formula  space group  system  experimental value  functional  remark  result
Cu4NiC4  P-3m1  -  -  DFT (r2SCAN)  -  E_f 0.1 eV atom⁻¹
Ni3B4  Immm  -  -  DFT (PBEsol)  -  E_f -0.1 eV atom⁻¹
B2SO6(001) surface  C2  -  -  r²SCAN+rVV10  may be polar  specific surface energy 1.9 J m⁻²
MgLa2Si2  P4/mbm  -  -  DFT (r2SCAN)  -  total magnetic moment per atom 0.0 μ_B/atom
Al3W(001) surface  C2/m  slab: large  -  DFT (r2SCAN)  -  CO adsorption energy (r2SCAN) -1.14 eV
Ti9Hf2SbO24  P2  -  -  HSEsol  -  density 5.71 g/cc; energy relative to competing phases 49 meV atom⁻¹
Zr4Y2O11  Cm  vacancy on the O sublattice (VO)  -  r²SCAN, against HSE06's band edges  -  trap depth of the deepest defect level, relative to the nearest band edge 1.67 eV
Zn2(NH2)F3  Amm2  -  -  hybrid DFT (HSE06)  -  calculated VBM–CBM gap 3.6 eV
Bi2PtPdSb2(100) surface  P21  -  -  DFT (r2SCAN)  -  specific surface energy 0.5 J m⁻²
WEr4N4  I4/m  -  -  DFT (r2SCAN)  -  bulk elastic modulus 171 GPa
CuLiI2  I-42d  -  -  hybrid DFT (HSE06)  -  calculated VBM–CBM gap 3.7 eV
LaLuC3N6  R3c  -  -  r²SCAN+U ΔSCF, scaled to measurement  -  estimated energy of the first Ce³⁺ 4f–5d absorption band 3.32 eV
Sr3SnSeS3  R3m  -  -  the study of doping limits (r²SCAN, against HSE06's band edges)  -  p-type dopability limit above the valence band edge -0.90 eV; n-type doping limit below the CBM 0.92 eV
Zr11C8  C2/m  -  -  DFT (r2SCAN)  -  E_f -0.8 eV atom⁻¹
LaYCoAlO6  P21  (112) surface, no spin  -  DFT (r2SCAN)  -  specific surface energy 1.6 J m⁻²
YRbP4O12  P21/c  -  -  DFT (r2SCAN)  -  density 3.38 g/cc; energy relative to competing phases -17 meV atom⁻¹; E_coh 5.59 eV atom⁻¹
Fe5Ge2B  I4/mcm  -  -  DFT (r2SCAN)  -  E_f 0.0 eV atom⁻¹
Ba3SbBO3  P63/mmc  -  -  hybrid DFT (HSE06)  -  calculated VBM–CBM gap 2.4 eV
LuRbCs2H6  I4/m  -  -  an estimate of Ce³⁺'s light (PBEsol ΔSCF and a learned potential's force constants, scaled to measurement)  -  predicted energy of the 5d–4f luminescence of Ce³⁺ 1.61 eV
MnAs  P4/nmm  -  MnAs (P63/mmc): density = 6.17 g/cm³ (powder, 293 K)  DFT (r2SCAN)  -  density 4.95 g/cc; energy relative to competing phases 269 meV atom⁻¹; E_coh 3.23 eV atom⁻¹; D(EF) 0.19 per eV per atom
W3Cs2O8F4  C2  -  -  DFT (r2SCAN)  -  total magnetic moment per atom 0.0 μ_B/atom
PdCuCs2I5(111) surface  P4/mmm  -  -  DFT (r2SCAN)  perhaps lowered by a distortion  specific surface energy 0.1 J m⁻²
V3O(201) surface  C2/m  -  -  DFT (r2SCAN)  -  specific surface energy 2.0 J m⁻²
ZnCd3S4(310) surface  P-43m  -  -  DFT (r2SCAN)  perhaps lowered by a distortion  specific surface energy 0.7 J m⁻²